Computed values

With r²SCAN, we obtain for Co2GaNb2Sb (space group No. 115) a volume per atom of 16.4 A^3/atom.
With r2SCAN+rVV10, we obtain for I2RuY2 (space group No. 11) (spin-restricted) a volume per atom of 30.1 A^3/atom.
Experiment gives GaTeCl (Pnnm) a volume of 28.80 Å³/atom (diffraction). With r2SCAN+rVV10, we obtain for GaTeCl (space group P213) a volume per atom of 28.3 A^3/atom.
With r2SCAN+rVV10, we obtain for Ba3AsI3 (space group Pm-3m) a volume per atom of 45.8 A^3/atom.
With r²SCAN, we obtain for BLiS4Zn2 (space group No. 31) a volume per atom of 17.3 A^3/atom.
Calculations on AuK3S2 (space group No. 167) with r2SCAN+rVV10 yield a volume per atom of 30.8 A^3/atom.
In the lab, CaAlF5 (C2/c) shows a volume of 13.09 Å³/atom (diffraction). With r2SCAN+rVV10, we obtain for α-calcium pentafluoroaluminate a volume per atom of 12.9 A^3/atom.
Calculations on Al5Ga2Mg2Sc (space group No. 65) with r²SCAN yield a volume per atom of 17.5 A^3/atom.
With r²SCAN, we obtain for K2Na4S3 (space group I4/mmm) a volume per atom of 24.9 A^3/atom.
Calculations on KTlGe (space group P42/mmc) with r2SCAN+rVV10 yield a volume per atom of 32.8 A^3/atom.
With r2SCAN+rVV10, we obtain for AcBiBr (space group No. 63) a volume per atom of 35.9 A^3/atom.
With r2SCAN+rVV10, we obtain for Tl2LaTe3 (space group P-3m1) a volume per atom of 35.8 A^3/atom.
With r²SCAN, we obtain for TaAlB4 (space group P6/mmm) a volume per atom of 8.8 A^3/atom.
With r²SCAN, we obtain for Ge3LiSr2 (space group No. 69) a volume per atom of 25.0 A^3/atom.
Calculations on AsCa2 (space group No. 139) with GGA-PBE yield a volume per atom of 27.6 A^3/atom.
With r2SCAN+rVV10, we obtain for CuTe6Th2 (space group No. 6) a volume per atom of 31.1 A^3/atom.